Calculated properties

SCAN gives Ti2SiGe (C2/m, no. 12) a DOS near E_F (about ±0.2 eV) of 0.472 states/eV per atom. r2SCAN gives the face-centered cubic palladium (111) surface (13.7 Å thick layer) a DOS near E_F (about ±0.2 eV) of 2.153 states/eV per atom. PBE gives Co2HfSi2 (I4/mmm) a DOS near E_F (about ±0.2 eV) of 0.488 states/eV per atom. LDA gives the V3B2 (100) surface (P4/mbm, no. 127) (8.6 Å thick layer) a DOS near E_F (about ±0.2 eV) of 0.711 states/eV per atom. r²SCAN+SOC predicts that TiTaSi4 (Amm2, no. 38) has a DOS near E_F (about ±0.2 eV) of 0.393 states/eV per atom. WC gives a thin film exposing the (110) face of iron (t ≈ 8 Å, outermost Fe atoms replaced with Ni) a DOS near E_F (about ±0.2 eV) of 0.999 states/eV per atom, a spin polarization P close to the Fermi level of -55.36 % and a maximum site-projected spin moment of 2.574 Bohr magnetons. PBE gives the (100) surface of HfCoNiSi2 (I-4m2) (5.6 Å film) a DOS near E_F (about ±0.2 eV) of 0.962 states/eV per atom, a spin polarization P close to the Fermi level of -3.59 % and a maximum site-projected spin moment of 0.164 Bohr magnetons. PBE predicts that LaY (P63/mmc, no. 194) has a DOS near E_F (about ±0.2 eV) of 1.489 states/eV per atom and an average v_F of 2.701 10⁵ m/s. r2SCAN gives Li2RhPtGa4 (R-3m, no. 166) a DOS near E_F (about ±0.2 eV) of 0.318 states/eV per atom. LDA (VWN) predicts that the (010) surface of TiB (Pnma) (9.1 Å film) has a DOS near E_F (about ±0.2 eV) of 0.627 states/eV per atom. r²SCAN+rVV10 predicts that face-centered cubic cobalt has a DOS near E_F (about ±0.2 eV) of 0.644 states/eV per atom, an average v_F of 5.488 10⁵ m/s, a spin polarization P close to the Fermi level of -59.64 % and a maximum site-projected spin moment of 1.972 Bohr magnetons. In experiments on Co (cubic close-packed (fcc), nanocrystalline, Fm-3m), the ordered moment is 1.8 μB (film, 21.6 nm, for Co, 300 K, SQUID magnetometry). PBE predicts that the TiAl4 (001) surface (C2/m, no. 12) (10.2 Å thick layer) has a DOS near E_F (about ±0.2 eV) of 0.644 states/eV per atom.